First-principles data

crystal & symmetry & case & theory & calculated energy gap [eV] & expt. \\
\hline
Cu$_2$HgGeS$_2$Se$_2$ & #1 & - & B3PW91 & 1.04 & - \\
Li2PbI4 & P-1 & - & HSE06 & 3.05 & - \\
InAl$_3$As$_3$Sb (11$\bar{2}$0) & #160 & t$_{film}$ = 10.4 Å & HSE06 & 1.23 & - \\
U$_2$Pd$_2$In & #127 & - & r2SCAN & 0.00 & band gap = 0 eV (a metal, no gap) \\
Ta5Nb4Pd & P4/mmm & (101) surface, 12.8 Å film & r2SCAN & 0.00 & - \\
Pb$_3$TeO$_4$I$_2$ (010) & #38 & t$_{film}$ = 5.7 Å & PBEsol & 1.92 & - \\
NiSe$_6$F$_2$ & #12 & - & HSE06 & 1.85 & - \\
Nb$_3$WMo$_2$ & - & thin film exposing the (010) face, ~8 Å thick ({100} of the parent tetragonal lattice) & PBEsol & 0.00 & - \\